First-principles data

Calculations on Ir2MgGa (space group Fm-3m) with HSEsol yield a V/N of 14 A^3/atom.

Calculations on Ru3WO8 (space group Immm, No. 71) with SG4 (remark: doubtful: the cell and its end members may not have kept one structure) yield a mixing enthalpy with respect to P42/mnm RuO2 and P42/mnm WO2 of -54.65 meV per atom.

With PET-OMAD-S+D3(BJ) (machine-learned potential), we obtain for LiBa4CuC2O10 (space group I-42m, No. 121) (+1.5% uniaxial strain along [100]) a strain-induced change in total energy of 1.220 meV per atom and a tension-positive uniaxial stress of 1.905 GPa.

Calculations on MnFeSe2 (space group P-4m2, No. 115) with vdW-DF-cx yield a V/N of 18 A^3/atom.

With r2SCAN+rVV10, we obtain for marcasite-type RuSb2 (space group Pnnm, No. 58) a formation energy from the elements of -0.3 eV per atom. Measurements on RuSb2 (Pnnm) find a formation enthalpy of -50.4 kJ/mol (give or take 0.016, by direct synthesis calorimetry).

With vdW-DF3-opt1, we obtain for ScZrPd6 (space group P4/mmm) a D(E) averaged from about 0.2 eV below to about 0.2 eV above EF of 0.326 states/eV per atom.

Calculations on YInNb2O8 (space group P2, No. 3) with DFT-PBEsol yield a V/N of 12 A^3/atom.

With DFT (LDA), we obtain for Mg5S3Se2 (space group Cm, No. 8) (-1.2% biaxial strain in the (001) plane) a calculated bandgap of 2.7 eV.